{"formula": "MoP", "sg": "P-6m2", "case": "+1.6% uniaxial strain along [0001]", "xc": "optB88-vdW", "cell volume per atom [Å3/atom]": 14.9, "experiment": "unstrained MoP (P-6m2): volume 14.35 Å³/atom (diffraction)"}